Calculated properties

Q: What does hybrid DFT (HSE06) give for KCu₇S₄ in P1, No. 1?
A: The computed least direct gap is 1.46 eV.

Q: What does hybrid DFT (HSE06) give for GdBiSe₃ in Pnma, No. 62?
A: The computed least direct gap is 1.95 eV.

Task: estimate the HSEsol result for Cu₂ZnGeTe₂S₂ in Pmn2₁, No. 31.
Answer: computed least direct gap 1.69 eV, density 5.48 g/cm³ and energy above competing phases 36 meV/atom

Q: What does hybrid DFT (HSE06) give for Bi₂Si₂O₇ in C2/m, No. 12?
A: The computed least direct gap is 3.53 eV and the computed band gap with spin-orbit coupling is 2.98 eV.

Task: estimate the hybrid DFT (HSE06) result for LiCuInGaTe₄ in I-4, No. 82.
Answer: computed least direct gap 1.70 eV and computed band gap with spin-orbit coupling 1.44 eV

Task: estimate the r²SCAN+rVV10 result for zinc-blende CdS.
Answer: computed least direct gap 1.52 eV
As measured, it has a band gap of 2.42 eV (sphalerite, 298 K).

Q: What does hybrid DFT (HSE06) give for BaMgSbF in P4/nmm?
A: The computed least direct gap is 1.75 eV.

Q: What does hybrid DFT (HSE06) give for delafossite AgAlO₂ in R-3m, No. 166?
A: The computed least direct gap is 4.14 eV.

Q: What does hybrid DFT (HSE06) give for Lu2Si2O7 in C2/m?
A: The computed least direct gap is 6.49 eV and the computed band gap with spin-orbit coupling is 6.49 eV.
When it is measured, the optical gap is 7.15 eV (10 K, exciton peak in synchrotron VUV luminescence excitation).

Task: estimate the r²SCAN+U result for BaNi2(AsO4)2 in R-3.
Answer: computed least direct gap 3.78 eV

Q: What does hybrid DFT (HSE06) give for ordered Mg₀.₂₅Hg₀.₇₅Se in P-43m, No. 215?
A: The computed least direct gap is 0.77 eV and the computed band gap with spin-orbit coupling is 0.64 eV.

Task: estimate the hybrid DFT (HSE06) result for Tm₂TiO₅ in Pnma, No. 62 (remark: 4f levels left out).
Answer: computed least direct gap 5.30 eV

Q: What does hybrid DFT (HSE06) give for Sr₆SnO₈ in Fm-3m, No. 225?
A: The computed least direct gap is 4.05 eV.

Task: estimate the hybrid DFT (HSE06) result for ordered Cd₀.₂Zn₀.₈S in P3m1, No. 156.
Answer: computed least direct gap 2.57 eV and computed band gap with spin-orbit coupling 2.54 eV
As measured, Cd0.2Zn0.8S (alloy, F-43m) has a band gap of 3.25 eV (film, 190 nm, optical absorption).

Task: estimate the hybrid DFT (HSE06) result for K₂SnSe₃ in P2₁/c, No. 14.
Answer: computed least direct gap 2.58 eV, computed band gap with spin-orbit coupling 2.52 eV, density 3.27 g/cm³ and energy above competing phases -18 meV/atom
In experiments on K2SnSe3 (triclinic, P-1), the density is 3.53 g/cm³ (single crystal, calculated from X-ray cell).

Task: estimate the hybrid DFT (HSE06) result for tetragonal Zn₃P₂.
Answer: computed least direct gap 1.21 eV
As measured, it has a band gap of 1.5 eV.